MgCdTe2 (space group Pmc21), (110)-oriented surface, thickness t = 11.9 Å / HSE12s / ionization potential: 6.10 eV
RbTlS (space group P3m1), (11-20)-oriented surface, thickness t = 6.4 Å / BLYP+D3 / ionization potential: 3.30 eV
Pb2SeTe (space group I41/amd), (100) surface, 12.6 Å film / DFT (PBEsol) / ionization potential: 4.45 eV
BaCuBi (space group I41md), (110) surface, 10.0 Å film / r2SCAN meta-GGA / ionization potential: 3.49 eV
RhPCl2, silicon atom occupying a phosphorus lattice site in a sheet, 1 out of 9 / HSE03 (remark: doubtful: the cell's symmetry or starting geometry may have kept it from a lower structure) / ionization potential: 7.13 eV
Al2AsSb (space group Pmc21), (010)-oriented surface, thickness t = 14.4 Å / r²SCAN+D3(BJ) / ionization potential: 5.01 eV
CdCN2 (space group I-42d), (110)-oriented surface, thickness t = 3.4 Å / WC / ionization potential: 5.40 eV
GeS (space group P63mc), 2D form, thickness of 2 layers / HSE06 hybrid DFT (remark: doubtful) / ionization potential: 6.76 eV; vs measured: GeS (orthorhombic (GeS-type, Pnma)): ionisation energy 5.7 eV (photoemission)
GaSe, 2D form / r2SCAN meta-GGA / ionization potential: 5.81 eV
FeBi2F8 (space group C2/m), (010)-oriented surface, thickness t = 3.7 Å / HSE06 hybrid DFT / ionization potential: 6.04 eV
Na2CdSnS4 (space group I-4), (100)-oriented surface, thickness t = 16.1 Å / sX-LDA / ionization potential: 6.63 eV
K2CaSn2S4 (space group C2/m), (010) surface, 6.0 Å film / HSE06 hybrid DFT / ionization potential: 4.58 eV